First-principles data

formula, symmetry, case, functional, remark, result, lab value
AlInMn, "Fmmm, #69", -2.4% biaxial strain in the (010) plane, PBE, -, net spin moment 0.58 Bohr magnetons per atom, -
Ga₂TeSe, "P3m1, #156", -, r2SCAN+D3(BJ), -, orientationally averaged effective hole mass (harmonic average) 0.283 m0; Hill-averaged shear modulus G_H 17.84 GPa; Hill-averaged Young's modulus 43.61 GPa; elastic modulus C11 89.75 GPa; elastic modulus C12 22.78 GPa, -
Nb6Ni16Ge7, Fm-3m, -, PBE, -, a 11.46 Å, a = 11.504 Å (Mg6Cu16Si7 type)
Ti, P6/mmm, -, GFN1-xTB (tight binding), -, volume per atom 18.3 Å³ per atom, Ti (P63/mmc): volume = 17.66 Å³/atom (diffraction)
TiSiC₂, "P3m1, #156", P3m1 order with 12% unlike pairs, PET-OMAD-S (machine-learned potential), -, formation enthalpy -0.15 eV atom⁻¹, -
Pt₂SSe₃, "C2/m, #12", -, SevenNet-0 (machine-learned potential), doubtful: it includes the strain energy of another functional's geometry, total-energy difference E − E(ordered Pm) -6.385 meV atom⁻¹, -
Ni₃PtGeSi₃, "Pm, #6", +1.5% uniaxial strain along [001], PBE, -, maximum distance from Ge to its first-shell neighbors 2.527 Å; avg. transverse strain ε_T -0.478 %, -
AuCuSn2, P-3m1, +0.8% biaxial strain in the (0001) plane, LDA, -, average DOS within approximately ±0.2 eV of the Fermi level 0.311 states/eV per atom; average v_F 11.69 10⁵ m/s; elastic strain energy 1.470 meV atom⁻¹; average in-plane stress (σ_xx + σ_yy)/2 (tensile > 0) 1.392 GPa, -
GaInP₂, "P3m1, #156", -, PBEsol, -, a 3.987 Å; c-axis lattice parameter 6.594 Å; D_calc 4.509 g/cm³; nearest-neighbor distance averaged over all atoms 2.406 Å, -
PdAg5Sn2, Pmm2, -, PBE, -, average DOS within approximately ±0.2 eV of the Fermi level 0.291 states/eV per atom, -
copper(I) oxide (Cu₂O), "Pn3̄m, #224", -, PET-OMat-S (machine-learned potential), without LO-TO splitting, highest-frequency Γ mode without LO–TO splitting 618 cm-1, highest zone-centre phonon = 79 meV (Γ4- (Γ15-) mode)
MoW₃S₄Te₄, "P3m1, #156", -, r2SCAN+D3(BJ), -, volume per atom 21.2 Å³ per atom, -